{"compound": "TlTaSe3", "space_group": "#62", "method": "HSE", "lattice constant a [Å]": 9.819, "lattice constant b [Å]": 3.656, "lattice constant c [Å]": 15.17, "density [g/cm³]": 7.591, "mean distance to the nearest neighbour [Å]": 2.615, "shortest distance between two atoms [Å]": 2.369, "measured": "a = 9.554, b = 3.624, c = 14.727 Å (on the paper's own axes)"}
{"compound": "La6In2NF", "space_group": "Fm-3m", "method": "r²SCAN", "lattice constant a [Å]": 10.27}
{"compound": "PtIn5", "space_group": "I4/mcm", "method": "r²SCAN", "lattice constant a [Å]": 7.107, "lattice constant c [Å]": 10.99, "density [g/cm³]": 9.205, "mean distance to the nearest neighbour [Å]": 2.884, "shortest distance between two atoms [Å]": 2.747}
{"compound": "Ga7AlN5As3", "space_group": "P3m1", "system": "In substituting for Ga (next to 1 N), 1 in 14", "method": "r²SCAN", "lattice constant a [Å]": 7.017, "lattice constant c [Å]": 5.750, "mean distance from the doped site to its nearest neighbour [Å]": 2.112, "change in volume per atom [%]": 1.833}
{"compound": "Mg2ZnSSe2", "space_group": "#36", "method": "HSE", "lattice constant a [Å]": 12.36, "lattice constant b [Å]": 7.085, "lattice constant c [Å]": 6.588, "density [g/cm³]": 3.499, "mean distance to the nearest neighbour [Å]": 2.430, "shortest distance between two atoms [Å]": 2.359}
{"compound": "D1a TiCu4", "method": "GGA-PBEsol", "lattice constant a [Å]": 5.776, "lattice constant c [Å]": 3.649, "density [g/cm³]": 8.239, "mean distance to the nearest neighbour [Å]": 2.567, "mean distance from Cu to its 12 nearest neighbours [Å]": 2.581, "measured": "a = 5.84, c = 3.62 Å (α, D1a, MoNi4 type)"}
{"compound": "SrNiTeO6", "space_group": "P312", "method": "HSE", "lattice constant a [Å]": 4.990, "lattice constant c [Å]": 5.465}
{"compound": "Pd6AuAg", "space_group": "#123", "system": "nickel substituting for palladium (next to 4 Ag and 8 Pd), 1/24 substitution", "method": "r²SCAN", "lattice constant a [Å]": 3.943, "lattice constant c [Å]": 7.919, "mean distance from the doped site to its 12 nearest neighbours [Å]": 2.754, "change in volume per atom [%]": -0.624}
{"compound": "LiZrPdIn", "space_group": "F-43m", "system": "Pb substituting for In, 1 in 8", "method": "r²SCAN", "lattice constant a [Å]": 6.526, "mean distance from the doped site to its 8 nearest neighbours [Å]": 2.859, "change in volume per atom [%]": 0.745}
{"compound": "tritin tetraoxide", "space_group": "#14", "system": "iridium substituting for tin (6-fold site), 1/12 substitution", "method": "r2SCAN+rVV10", "lattice constant a [Å]": 8.148, "lattice constant b [Å]": 4.801, "lattice constant c [Å]": 5.705, "mean distance from the doped site to its 6 nearest neighbours [Å]": 2.008, "change in volume per atom [%]": -1.640}
{"compound": "InGaB2As4", "space_group": "#1", "method": "r²SCAN", "lattice constant a [Å]": 3.717, "lattice constant b [Å]": 6.451, "lattice constant c [Å]": 6.687}
{"compound": "BaRh2GaAs", "space_group": "#107", "system": "lead substituting for arsenic, 1/5 substitution", "method": "r²SCAN", "lattice constant a [Å]": 4.258, "lattice constant c [Å]": 11.98, "mean distance from the doped site to its 4 nearest neighbours [Å]": 2.667, "change in volume per atom [%]": 1.656}
{"compound": "Co6Zn2C", "space_group": "#123", "method": "GGA-PBEsol", "lattice constant a [Å]": 3.691, "lattice constant c [Å]": 6.885, "density [g/cm³]": 8.790, "mean distance to the nearest neighbour [Å]": 2.129, "mean distance from Co to its nearest neighbour [Å]": 2.048}
{"compound": "Ni5Ge2", "space_group": "#66", "method": "r²SCAN", "lattice constant a [Å]": 5.731, "lattice constant b [Å]": 11.18, "lattice constant c [Å]": 5.054}
{"compound": "MnNiSn", "space_group": "F-43m", "system": "Fe substituting for Ni, 1 in 8", "method": "GGA-PBEsol", "remark": "doubtful", "lattice constant a [Å]": 5.783, "mean distance from the doped site to its 8 nearest neighbours [Å]": 2.501, "change in volume per atom [%]": -0.030}
{"compound": "FeNi6", "space_group": "#139", "method": "GGA-PBEsol", "lattice constant a [Å]": 2.453, "lattice constant c [Å]": 24.40}
{"compound": "MgPt7", "space_group": "#225", "method": "r²SCAN", "lattice constant a [Å]": 7.868, "measured": "a = 7.824 Å (cubic)"}
{"compound": "Y4PSe2S", "space_group": "#10", "system": "arsenic substituting for phosphorus, 1/4 substitution", "method": "r²SCAN", "lattice constant a [Å]": 6.929, "lattice constant b [Å]": 4.007, "lattice constant c [Å]": 7.058, "mean distance from the doped site to its 6 nearest neighbours [Å]": 2.809, "change in volume per atom [%]": 0.513}
{"compound": "CdZn2S2Te", "space_group": "#44", "system": "copper substituting for zinc, doped with 10% copper", "method": "r²SCAN", "lattice constant a [Å]": 3.939, "lattice constant b [Å]": 12.43, "lattice constant c [Å]": 5.818, "mean distance from the doped site to its 4 nearest neighbours [Å]": 2.383, "change in volume per atom [%]": -1.232}
{"compound": "IrTe6Br3", "space_group": "#167", "system": "palladium substituting for iridium, 1/4 substitution", "method": "r2SCAN+rVV10", "lattice constant a [Å]": 14.79, "lattice constant c [Å]": 9.847, "mean distance from the doped site to its 6 nearest neighbours [Å]": 2.770, "change in volume per atom [%]": -0.056}
{"compound": "thallous triiodide", "space_group": "#62", "method": "HSE", "lattice constant a [Å]": 10.63, "lattice constant b [Å]": 6.574, "lattice constant c [Å]": 9.914, "density [g/cm³]": 5.609, "mean distance to the nearest neighbour [Å]": 3.079, "shortest distance between two atoms [Å]": 2.825, "measured": "a = 10.599, b = 6.419, c = 9.436 Å (diffraction cell quoted from ICSD 61349, on the paper's own axes)"}
{"compound": "zeta-Ti4N3", "system": "sulfur substituting for nitrogen (site 2 of 2), 1/12 substitution", "method": "r²SCAN", "lattice constant a [Å]": 3.034, "lattice constant c [Å]": 29.16, "mean distance from the doped site to its 6 nearest neighbours [Å]": 2.277, "change in volume per atom [%]": 3.666}
{"compound": "MnFe2Pt2Ni5", "space_group": "#123", "system": "gold substituting for nickel (next to 4 Fe, 4 Ni and 4 Pt), doped with 20% gold", "method": "GGA-PBEsol", "lattice constant a [Å]": 2.662, "lattice constant c [Å]": 17.68, "mean distance from the doped site to its 12 nearest neighbours [Å]": 2.761, "change in volume per atom [%]": 5.666}
{"compound": "ScRu2RhGa4", "space_group": "#166", "system": "indium substituting for gallium (next to 6 Ga, 1 Rh, 4 Ru and 3 Sc), 1/16 substitution", "method": "r²SCAN", "lattice constant a [Å]": 4.261, "lattice constant c [Å]": 22.79, "mean distance from the doped site to its 14 nearest neighbours [Å]": 2.972, "change in volume per atom [%]": 3.027}
{"compound": "potassium sulfhydrate", "space_group": "#160", "method": "HSE", "lattice constant a [Å]": 4.987, "lattice constant c [Å]": 9.928, "density [g/cm³]": 1.681, "mean distance to the nearest neighbour [Å]": 1.863, "shortest distance between two atoms [Å]": 1.344, "measured": "KHS (B22, R-3m): density = 1.71 g/cm³"}
{"compound": "CaIrB", "space_group": "#12", "method": "r²SCAN", "lattice constant a [Å]": 6.990, "lattice constant b [Å]": 8.902, "lattice constant c [Å]": 6.920, "density [g/cm³]": 7.500, "mean distance to the nearest neighbour [Å]": 2.336, "β of the conventional cell [°]": 90.61}
{"compound": "TaNbCo2Cu2", "space_group": "#8", "method": "r²SCAN", "lattice constant a [Å]": 8.289, "lattice constant b [Å]": 4.786, "lattice constant c [Å]": 8.311}
{"compound": "Nb2FeZn", "space_group": "#65", "method": "r²SCAN", "lattice constant a [Å]": 4.061, "lattice constant b [Å]": 4.067, "lattice constant c [Å]": 7.245, "density [g/cm³]": 8.522, "mean distance to the nearest neighbour [Å]": 2.668, "mean distance from Nb to its 12 nearest neighbours [Å]": 2.774}
{"compound": "HfZrS4", "space_group": "#15", "method": "HSE06+D3", "lattice constant a [Å]": 12.02, "lattice constant b [Å]": 7.277, "lattice constant c [Å]": 6.300, "density [g/cm³]": 4.795, "mean distance to the nearest neighbour [Å]": 2.536, "β of the conventional cell [°]": 89.97}
{"compound": "NbS2H", "system": "tellurium substituting for sulfur in a sheet, 1/18 substitution", "method": "HSE", "lattice constant a [Å]": 3.322, "height between the outermost atoms [Å]": 3.686, "mean distance from the doped site to its 6 nearest neighbours [Å]": 2.766, "change in area per atom [%]": 0.733}
{"compound": "PtTe2", "space_group": "P-3m1", "system": "Ti substituting for Pt, 25% Ti", "method": "r²SCAN", "lattice constant a [Å]": 3.930, "lattice constant c [Å]": 6.374, "mean distance from the doped site to its 6 nearest neighbours [Å]": 2.791, "change in volume per atom [%]": 9.722}
{"compound": "BaPd2InGe", "space_group": "#129", "method": "r²SCAN", "lattice constant a [Å]": 4.545, "lattice constant c [Å]": 10.96, "density [g/cm³]": 7.884, "mean distance to the nearest neighbour [Å]": 2.803, "shortest distance between two atoms [Å]": 2.562}